Calculations on orthorhombic CsRbSnFI5 in Imm2 with HSE06@PBE yield a calculated bandgap energy of 1.44 eV.

Calculations on rhombohedral Zr2Rh4AlBi in R-3m with HSE yield a calculated bandgap energy of 0.00 eV.

When MoRh (phase not stated) is measured, the band gap is 0 eV (a metal, no gap). Calculations on tetragonal MoRh in P4/mmm with RPBE yield a calculated bandgap energy of 0.00 eV.

As measured, Ga1.5Al0.5O3 (alloy, monoclinic beta, C2/m) has a band gap of 5.15 eV (film, XPS energy loss onset). With GGA-PBE, we obtain for monoclinic ordered Ga1.5Al0.5O3 in Cm ((100) biaxial strain, ε = -1.6%) a calculated bandgap energy of 2.60 eV.

With LAK, we obtain for monoclinic AuAg2Cu2In7 in P2 (under 6 GPa pressure) a calculated bandgap energy of 0.00 eV.

With HSE06@PBE, we obtain for Cd3Se2Te in Cmc21 (+1% biaxial strain in the (010) plane) a calculated bandgap energy of 1.04 eV.

Calculations on O3-lithium manganese(III) oxide in R-3m with GGA-PBE (remark: not the ground state) yield a calculated bandgap energy of 0.00 eV.

Calculations on trigonal ordered Ga0.5Al0.5N in P3m1 with HSE06@PBE yield a calculated bandgap energy of 3.93 eV.

With HSE06@PBE, we obtain for monoclinic Pb8Cd2S5Te5 in Cm (uniaxial strain ∥ [100]: +1%) a calculated bandgap energy of 1.25 eV.

Calculations on HfSO5 in Pnma with r²SCAN yield a calculated bandgap energy of 4.82 eV.

Calculations on monoclinic InGaAl2P4 in Cm ((001) biaxial strain, ε = -1.5%) with DFT-LDA yield a calculated bandgap energy of 1.22 eV.

Calculations on K6MnTe4 in P63mc (spins alternating (0001) planes) with GGA-PBEsol yield a calculated bandgap energy of 1.55 eV.